Computed values

| Formula | Symmetry | System | Functional | Remark | Result | measured |
|---|---|---|---|---|---|---|
| trigonal C1 O2 Zr6 | P-31m, no. 162 | - | PET-MAD-S 1.6 (machine-learned potential) | - | compression modulus 140 GPa | - |
| Hf3ZrSe3Te5 | P3m1 | - | optPBE-vdW | - | volume per atom 29.9 A^3/atom | - |
| tetragonal Co1 Fe1 Ga2 Mo2 Re2 | P-4m2, no. 115 | - | r²SCAN | doubtful: it includes the strain energy of another functional's geometry | E_f 0.09 eV atom⁻¹ | - |
| Zn2OCl2 | Fddd | +1% uniaxial strain along [001] | PBEsol | doubtful | m_h* (harmonic average over directions) 1.242 m_e | - |
| β-NiZn | Pm-3m, no. 221 | - | HSE06 | - | volume per atom 11.8 A^3/atom | volume = 12.30 Å³/atom (diffraction) |
| triclinic Mn4 Pt7 | P-1, no. 2 | - | PBEsol | not the ground state | magnetic moment per atom 1.49 Bohr magnetons per atom | - |
| tetragonal potassium trichlorocuprate(I) | I4/mmm, no. 139 | - | TASK | - | m_h* (harmonic average over directions) 3.823 m_e | - |
| RhNiAgIn3 | Amm2 | -2% biaxial strain in the (001) plane | PBEsol | - | near-Fermi-level density of states (DOS, window half-width ≈ 0.2 eV) 0.412 states/eV per atom; avg. in-plane stress (+ = tension) -4.316 GPa | - |
| orthorhombic mercuric oxide | - | -2.4% biaxial strain in the (010) plane | PET-OMat-S+D3(BJ) (machine-learned potential) | - | volume per atom 16.5 A^3/atom | unstrained HgO (Pnma): volume = 16.07 Å³/atom (diffraction) |
| trigonal ordered GeCdSe0.5Te1.5 | P3m1, no. 156 | - | PET-OMAD-S (machine-learned potential) | doubtful: it includes the strain energy of another functional's geometry | E_f -0.03 eV atom⁻¹ | - |
| trigonal Cr6 N1 | P-31m, no. 162 | - | PBEsol | - | volume per atom 10.5 A^3/atom | - |
| L12 FePd3 | - | spins ferromagnetic | vdW-DF-cx | - | volume per atom 14.1 A^3/atom | - |
| cubic Co2 W1 | Fd-3m, no. 227 | - | PBEsol+DMFT | - | largest local d moment surviving at long times in the paramagnet 0.330 Bohr magnetons; largest instantaneous d-shell moment m_inst 1.516 Bohr magnetons; effective mass enhancement 1.435 | - |
| orthorhombic Mg1 O3 Sn2 | Pmn21, no. 31 | +2% biaxial strain in the (001) plane | r²SCAN | - | strong-absorption onset (α = 10 μm⁻¹) 2.208 eV; reflectivity at 589 nm 24.56 %; RI at 193 nm 1.712; Im(ñ) at 193 nm 1.072 | - |
| cubic lanthanum gallate | - | - | rSCAN | doubtful | m_h* (harmonic average over directions) 0.944 m_e | - |
| monoclinic P1 Rb1 Tl1 | C2/m, no. 12 | - | PBEsol | - | E_f -0.19 eV atom⁻¹ | - |
| B19 TiAu | - | at 10 GPa | LDA (VWN) | - | near-Fermi-level density of states (DOS, window half-width ≈ 0.2 eV) 1.226 states/eV per atom; average Fermi velocity 2.697 10⁵ m/s | - |
| monoclinic Bi1 Si1 Te3 | P21/m, no. 11 | - | r2SCAN+rVV10 | - | volumetric mass density 6.602 g/cm3; avg. NN distance r_NN 2.784 Å; a 7.297 Å; b-axis length 3.993 Å; length of lattice vector c 10.93 Å; β (conventional cell) 101.7 degrees | - |
| monoclinic Fe1 Nb1 Ta4 | C2/m, no. 12 | - | HSE06 | - | near-Fermi-level density of states (DOS, window half-width ≈ 0.2 eV) 0.714 states/eV per atom; DOS spin polarization near E_F -13.67 %; maximum local spin moment 2.755 Bohr magnetons | - |
| orthorhombic C2 N2 Te3 | Pnma, no. 62 | +3.6% biaxial strain in the (100) plane | HSEsol | - | computed energy band gap 2.31 eV | - |
| cubic Al1 Mn4 Ti1 | F-43m, no. 216 | - | PBEsol | - | near-Fermi-level density of states (DOS, window half-width ≈ 0.2 eV) 1.280 states/eV per atom | - |
| PtNiCu2Al6 | P3m1 | - | r²SCAN | - | near-Fermi-level density of states (DOS, window half-width ≈ 0.2 eV) 0.182 states/eV per atom | - |
| cubic Mg2 O1 Sc6 | Fm-3m, no. 225 | -4.5% biaxial strain in the (110) plane | r²SCAN | - | volumetric mass density 3.153 g/cm3; avg. NN distance r_NN 2.389 Å; shortest Mg–X distance (X in the first shell) 3.071 Å; maximum first-shell Mg–neighbour separation r_max 3.300 Å; strain perpendicular to the (110) plane 2.604 % | - |
| monoclinic ordered W0.5Mo0.5S2 | Cm, no. 8 | - | LDA | doubtful: it includes the strain energy of another functional's geometry | E_f -1.07 eV atom⁻¹ | - |